When CuAlO2, doped with 10^20.6 cm⁻³ Mg, grown at 1070 °C with anion share 0.7 and copper share 1 and 10^0 bar of hydrogen, annealed at 600 °C is calculated with our DFT code (r2SCAN) (remark: hydrogen from H2 or its compound with the anion, whichever gives it the lower chemical potential; in holes, at the solubility limit), the log10 doping limit (cm⁻³) is 20.66.
When dilute Cd in Cu (445 °C, −0.8 GPa) is calculated with PBEsol barriers and modes in the five-frequency model (remark: positive pressure is hydrostatic tension), the solute diffusion coefficient as log₁₀ D (D in cm²/s) is -15.87.
We ran r2SCAN+rVV10 on tetragonal BaO$_2$ and found that its V/N is 16 Å^3/atom. Experimentally, it has a volume of 16.33 Å³/atom (diffraction).
When Ba$_5$Nb$_2$O$_{10}$ [C2] is calculated with HSE06, the calculated bandgap energy is 4.0 eV.
When the Pd overlayer on Ru(0001) at a temperature of 90 °C is calculated with RPBE, the lowest ΔE for place exchange with the second layer is 1.26 eV.
We ran r2SCAN on Ta$_2$B [I4/mcm] and found that its net spin moment is 0.0 Bohr magnetons per atom.
We ran r2SCAN on Rb2Li6Pd [P-3m1] and found that its net spin moment is 0.0 Bohr magnetons per atom.
When PbMgZrF8 [C2/c] is calculated with HSE06, the calculated direct gap E$_g$^dir is 7.12 eV.
When corundum (Al$_2$O$_3$) is calculated with r2SCAN+rVV10, the net spin moment is 0.0 Bohr magnetons per atom.
When BaSbO$_2$I [Cmcm] is calculated with r2SCAN+rVV10, the V/N is 24 Å^3/atom.
We ran VASP (PBEsol) on MoS2, doped with 10^17.85 cm⁻³ P, grown at 680 °C with anion share 0.75 and found that its decimal logarithm of the hole number density per cubic centimetre is 17.52, its log₁₀ of the solubility C$_{sol}$ in cm⁻³ is 17.21 and its chemical-potential supersaturation is 0.128 eV.
We ran PBEsol on Sr$_2$ZnF$_6$ [P2$_1$/c] and found that its net spin moment is 0.0 Bohr magnetons per atom.
When K$_3$Nb$_3$O$_6$(BO$_3$)$_2$ [P31m] is calculated with HSE06, the calculated direct gap E$_g$^dir is 3.97 eV.
When the point defect H$_{i}$ in LiSmS$_2$ [R$\bar{3}$m] is calculated with the study of a defect (r2SCAN, against HSE06's band edges), the defect formation enthalpy at mid-gap E$_F$ under the growth conditions most favourable to the defect is 1.12 eV.
When the (001) facet of BaCuN [I4/mmm] is calculated with r2SCAN+rVV10, the surface formation energy is 0.7 J/m^2.
When PtPb$_3$ [Cmcm] is calculated with r2SCAN, the formation energy is -0.2 eV/atom.
When the (001) facet of ScZrNi$_2$Sn$_2$ [P$\bar{4}$m2] is calculated with PET-MAD, on structures that it relaxed and DFT didn't (remark: on the Ni side of (001), nearest to Ni), the dissociative adsorption energy of CH$_4$ with fragments on neighboring sites, relaxed and evaluated with a machine-learned potential is -0.52 eV.
We ran PBEsol on Ca$_3$S$_2$F$_2$ [R$\bar{3}$m] and found that its V/N is 18 Å^3/atom.
When the (001) facet of Ba$_2$ZnBiN [P2$_1$/m] is calculated with r2SCAN+rVV10, the VBM depth below vacuum is 2.4 eV.
We ran r2SCAN on NiPd$_2$As$_2$ [Ibam] and found that its formation energy is -0.4 eV/atom.
When diamond (C), doped with 10^18.8 cm⁻³ B, grown at 1700 °C is calculated with VASP (PBEsol) (remark: an upper limit), the log10 of the compensating charge density in e/cm³ is 12.
When TiPd$_2$Al$_7$ [I4/mmm] is calculated with r2SCAN, the ρ$_{calc}$ is 4.53 g/cm3, the energy relative to the most stable decomposition products is 14 meV/atom, the cohesive energy is 4.37 eV/atom and the density of states at the Fermi level is 0.32 per eV per atom.
We ran r2SCAN+rVV10 on Au3InBi [P21/c] and found that its V/N is 22 Å^3/atom.
When Pa2NiIn4Bi2 [I4/mmm] is calculated with r2SCAN, the formation energy is -0.2 eV/atom.
When HoInCl$_6$ [C2] is calculated with r2SCAN+rVV10 (remark: 4f levels left out), the calculated direct gap E$_g$^dir is 4.19 eV.
We ran r2SCAN on the (20$\bar{1}$) facet of TlAlS$_2$ [C2/m] and found that its semilocal IP is 6.03 eV and its semi-local DFT electron affinity (EA) is 3.15 eV.
We ran VASP (PBEsol) on CuInSe2, doped with 10^20.7 cm⁻³ Cd, grown at 650 °C with anion share 1 and copper share 0.75 and found that its decimal logarithm of the hole number density per cubic centimetre is 20.91, its acceptor level above the valence band maximum is 0.0386 eV, its log10 of the compensating charge density in e/cm³ is 20.22 and its chemical-potential supersaturation is -0.187 eV.
We ran rev-vdW-DF2 on TlSc$_2$PS$_2$ [P$\bar{3}$m1] and found that its ρ$_{calc}$ is 5.03 g/cm3 and its energy relative to the most stable decomposition products is 11 meV/atom.
When Ca$_2$V$_2$O$_7$ [C2/m] is calculated with HSE06, the calculated bandgap energy is 4.8 eV. Measurements on Ca2V2O7 (P-1) find a band gap of 2.67 eV (powder, UV-visible absorption edge).
We ran learned potential, on a structure that it relaxed and DFT didn't on the (010) facet of NdMg$_2$Ni [Cmcm] and found that its H adsorption energy from a machine-learned potential (geometry optimized with that potential, not DFT) is -0.67 eV, its N adsorption energy from a machine-learned potential (geometry optimized with that potential, not DFT) is -1.78 eV and its hydrogen adsorption energy minus nitrogen adsorption energy from a machine-learning force field (MLFF), on an MLFF-optimised structure not optimised by DFT is 1.11 eV.
We ran our DFT code (r2SCAN) on 10^19.8 cm⁻³ Nb-doped MoS$_2$ from growth at 1100 °C and anion share 0.85 (remark: in holes, at the solubility limit) and found that its log10 doping limit (cm⁻³) is 20.89.
We ran r2SCAN on the (0001) surface of MgWN2 [P63/mmc] and found that its surface formation energy is 2.6 J/m^2.